HgYCsSe3 (space group Cmcm, no. 63) / r2SCAN+rVV10 / formation energy: -1.5 eV/atom
Cs2KMnF6 (space group Fm-3m) / SCAN / lattice constant a: 8.993 Å [experimental value: a = 9.067 Å (single crystal, single-crystal X-ray diffraction)]
CdSb (space group Pbca, no. 61), r2SCAN+rVV10 optimized structure / CAM-B3LYP / calculated least direct gap: 2.84 eV
A15 V3Si (space group Pm-3n) / PBE / bulk modulus: 196 GPa [experimental value: bulk modulus = 176 GPa (300 K)]
EuCdGeSe4 (space group Ama2) / optB88-vdW / spin moment of Eu: 6.77 μB
L12 Au3Pd / BEEF-vdW / lattice constant a: 4.152 Å
rock-salt AgBr / r2SCAN+D4 / static dielectric constant: 12 [experimental value: static permittivity = 13.1 (at 2 MHz)]
K2Si2O5 (space group Cc) / r2SCAN+D3 / lattice constant a: 16.199 Å / lattice constant b: 11.221 Å / lattice constant c: 9.873 Å / cell angle β: 115.81 degrees
InLa4SbS9 (space group P41212, no. 92) / r2SCAN+D4 / formation energy: -1.9 eV/atom
fluorite-type SrCl2 (space group Fm-3m) / BLYP / lattice constant a: 7.148 Å [experimental value: a = 6.977 Å (fluorite type)]
Ruddlesden-Popper Sr2TiO4 (space group I4/mmm) / revPBE / electronic permittivity: 4.94 [experimental value: electronic permittivity = 4.5 (powder, infrared reflectivity fit)]
Cs2AgInCl6 double perovskite (space group Fm-3m), on the r2SCAN+rVV10 structure / LC-ωPBE / calculated least direct gap: 7.46 eV
KB3O5 (space group P21/c, no. 14) / PBE0 / lattice constant a: 9.419 Å / lattice constant b: 6.668 Å / lattice constant c: 21.167 Å / cell angle β: 94.03 degrees
delafossite CrCuO2 / B3LYP / volume: 11 Å³/atom [experimental value: volume = 10.91 Å³/atom (diffraction)]
W / vdW-DF2 / longitudinal speed of sound: 4.98 km/s / transverse speed of sound: 2.70 km/s / Debye temperature: 349 K [experimental value: longitudinal speed of sound = 5.18 km/s (ultrasonic), transverse speed of sound = 2890 m/s (298 K, annealed), Debye temperature = 312 K (298 K)]
PtSe2 (space group P-3m1, no. 164) / r2SCAN / cohesive energy: 4.04 eV per atom
TiAl3-type Pt3V / r2SCAN / lattice constant a: 3.860 Å / lattice constant c: 7.914 Å [experimental value: a = 3.839 Å (X-ray powder diffraction)]
C15 Rh2Gd / r2SCAN+D3 / formation energy: -0.7 eV/atom [experimental value: formation enthalpy = -196 kJ/mol (give or take 0.017, by direct synthesis calorimetry)]
zinc-blende CdS (space group F-43m, no. 216) / SCAN / lattice constant a: 5.859 Å [experimental value: a = 5.825 Å (zincblende, 298 K)]
orthorhombic ZnGeN2 / PBE0 / calculated band gap: 4.0 eV [experimental value: band gap = 3.2 eV (powder, diffuse reflectance at room temperature)]
SrAl2O4 (space group P21), on the r2SCAN structure / G₀W₀@r2SCAN / calculated band gap: 7.3 eV [experimental value: optical gap = 6.5 eV (onset of fundamental absorption in VUV spectra)]
monoclinic GaTe (space group C2/m) / rev-vdW-DF2 / lattice constant a: 17.429 Å / lattice constant b: 4.133 Å / lattice constant c: 10.509 Å / cell angle β: 103.62 degrees [experimental value: a = 17.404, b = 4.077, c = 10.456 Å (on the paper's own axes)]
LiSrAl3N4 (space group P-1), on the r2SCAN structure / G0W0 and the Bethe-Salpeter equation, for the lowest exciton, which may be dark or indirect (remark: estimated for the indirect exciton, with the direct one at 4.76 eV) / calculated optical gap: 4.43 eV [experimental value: band gap = 4.7 eV]
Ta2Ca2O7 (space group C2, no. 5), r2SCAN+rVV10 optimized structure / r2SCAN / electronic permittivity: 4.31
Au3Y (space group Pmmn, no. 59) / RPBE / formation energy: -0.7 eV/atom
B1 ZrN / PBE+D3 / volume: 12 Å³/atom [experimental value: volume = 11.99 Å³/atom (diffraction)]
B2 AgLa / revPBE / bulk modulus: 46 GPa [experimental value: bulk modulus = 48.9 GPa (270 K, from measured elastic constants)]
EuKPSe4 (space group P21/m, no. 11) / revPBE+D3 / lattice constant a: 6.634 Å / lattice constant b: 6.817 Å / lattice constant c: 8.960 Å / cell angle β: 108.97 degrees [experimental value: a = 6.847, b = 6.952, c = 9.044 Å (crystal structure refinement, on the paper's own axes)]
Cu2Mg (space group Fd-3m, no. 227) / optB88-vdW / volume: 14 Å³/atom [experimental value: volume = 14.42 Å³/atom (diffraction)]
HgSO4 (space group Pmn21, no. 31) / HSEsol / calculated least direct gap: 3.86 eV
olivine-type Mg2GeSe4, geometry: r2SCAN / B3LYP / calculated least direct gap: 2.93 eV [experimental value: band gap = 2.02 eV (orthorhombic, single crystal)]
chalcopyrite AlCuTe2 / HSE06+D3 / formation energy: -0.4 eV/atom